First-principles data

PBEsol+SOC predicts that tetragonal MgNi2FeN (#123) has a total magnetic moment per atom of 0.34 μB/atom.
r²SCAN+D3(BJ) predicts that tetragonal InCaN (#129) (remark: doubtful: it includes the strain energy of another functional's geometry) has a ΔHf of -0.76 eV/atom.
optB88-vdW gives orthorhombic In4IrPdLa2 (#38) (remark: doubtful: it includes the strain energy of another functional's geometry) a ΔHf of -0.59 eV/atom.
HSE gives monoclinic ordered V5In0.5Ga0.5 (#12) (under biaxial strain of +2% in the (100) plane) a D(E) averaged from about 0.4 eV below to about 0.4 eV above EF of 0.582 states/eV per atom, an E(ε) − E(0) of 11.45 meV/atom and an average in-plane stress (tensile positive) of 6.389 GPa.
BLYP gives Zr2VMo2 (R-3m) (on the lattice of Ti2VMo2) a D(E) averaged from about 0.2 eV below to about 0.2 eV above EF of 1.095 states/eV per atom.
HISS predicts that TiTaAl2 (P2/m) has a cell volume per atom of 16.8 Å³/atom.
MACE-MPA-0 (machine-learned potential) gives Cu2GaFeTe4 (I-4) (remark: without LO-TO splitting) a highest phonon wavenumber at q = 0 (without LO–TO splitting) of 207 cm-1.
GGA-PBEsol predicts that Ir2NiGa (P4/mmm) has an a-axis lattice constant of 4.190 Å, a length of lattice vector c of 2.944 Å, a mass density of 16.47 g/cc and a mean NN distance of 2.561 Å.
r²SCAN gives monoclinic AuGeAs2 (#12) (under biaxial strain of +0.75% in the (010) plane) (remark: without LO-TO splitting) a highest phonon wavenumber at q = 0 (without LO–TO splitting) of 257 cm-1.
HSE12 predicts that L10 PtCr has a cell volume per atom of 15.0 Å³/atom.
GGA-PBEsol predicts that cubic YK2O6I (#225) has a B0 of 126 GPa.
GGA-PBEsol gives Cu4SnSiS6 (Cm) a B0 of 84 GPa.
GGA-PBEsol gives Li3ReO4 (I-42m) (remark: doubtful) an average high-frequency dielectric constant of 6.528 and a static refractive index n(0) averaged over directions of 2.555.
OFR2 gives tetragonal VTiGe (#139) a D(E) averaged from about 0.2 eV below to about 0.2 eV above EF of 0.548 states/eV per atom.
DD-PBE0 gives Ba2TiOS3 (Immm) a theoretical electronic band gap of 1.70 eV.
r²SCAN predicts that orthorhombic MgPt2La2 (#71) has a lowest q = 0 optical phonon frequency ν_opt (minus sign if imaginary) of 73.78 cm-1.
r²SCAN gives cubic AcSCl (#216) (under biaxial strain of +1% in the (111) plane) a cell volume per atom of 29.6 Å³/atom.
HSE12s gives orthorhombic AuLiPd2Sc2 (#38) a D(E) averaged from about 0.2 eV below to about 0.2 eV above EF of 0.540 states/eV per atom.
LAK predicts that monoclinic ordered Sn0.5Ge0.25Si0.25 (#5) has a cell volume per atom of 29.2 Å³/atom.
PBEsol+D3 gives orthorhombic AlInB2N4 (#25) (remark: doubtful: it includes the strain energy of another functional's geometry) a ΔHf of -0.60 eV/atom.
PET-OMat-S (machine-learned potential) gives monoclinic ordered GeS0.5Se1.5 (#5) a B0 of 15 GPa.
r²SCAN predicts that LiTaIrAl (F-43m) has an a-axis lattice constant of 6.130 Å, a mass density of 11.74 g/cc and a mean NN distance of 2.654 Å.
GGA-PBEsol gives α-Ga2O3 (#167) (uniaxial strain ε = +4.5% along [1-100]) (remark: without LO-TO splitting) a highest phonon wavenumber at q = 0 (without LO–TO splitting) of 671 cm-1. When Ga2O3 (corundum, R-3c) is measured, the highest zone-centre phonon is 686.7 cm⁻¹ (film, Raman scattering).
r²SCAN+D3(BJ) gives tetragonal Ca4Cl3FAt4 (#121) a ΔHf of -2.44 eV/atom.